Calculated properties

| Crystal | Space group | Case | Theory | Remark | Result | lab value |
|---|---|---|---|---|---|---|
| TiSn2S2Se4 | P3m1 | +2% uniaxial strain along [11-20], other dimensions held | PBE+D3(BJ) | - | calculated energy gap 0.00 eV | - |
| tetragonal Ti4CN | I-4m2 | under biaxial strain of +1% in the (001) plane | optB88-vdW | - | mean density of states in a window of roughly ±0.2 eV centred on E_F 0.562 states/eV per atom | - |
| rhombohedral Fe2PBr | R-3m | at a pressure of 6 GPa | PBEsol | doubtful | mean density of states in a window of roughly ±0.2 eV centred on E_F 0.495 states/eV per atom; near-E_F spin polarization -58.77 % | - |
| rhombohedral Zr3Si3N8 | R3 | - | PBEsol | - | electron effective mass m* 1.06 mₑ | - |
| wurtzite zinc monosulfide | P63mc | uniaxial [0001] strain of +2.25% | r2SCAN | - | atomic volume 19.7 Å³/atom | unstrained ZnS (P63mc): volume = 19.81 Å³/atom (diffraction) |
| monoclinic Ge5SiN8 | Pm | - | r2SCAN | - | calculated minimum direct band gap 2.706 eV | - |
| tetragonal ZnGeSn2P4 | I-4 | - | PBE | - | atomic volume 24.2 Å³/atom | - |
| monoclinic tellurium | C2/m | at a pressure of 4 GPa | PBEsol | - | calculated energy gap 0.00 eV | Te (trigonal) at ambient pressure: band gap = 0.33 eV (300 K, direct) |